Calculated properties

When monoclinic zinc tungstate (space group P2/c, No. 13) (+1% uniaxial deformation along [001]) is calculated with SevenNet-0 (machine-learned potential), the V/N is 11.6 Å³ per atom. In experiments on unstrained ZnWO4 (P2/c), the volume is 11.07 Å³/atom (293 K, diffraction).
When Mn3Al2Sn (space group Cmmm) is calculated with DFT-PBEsol, the V/N is 13.9 Å³ per atom.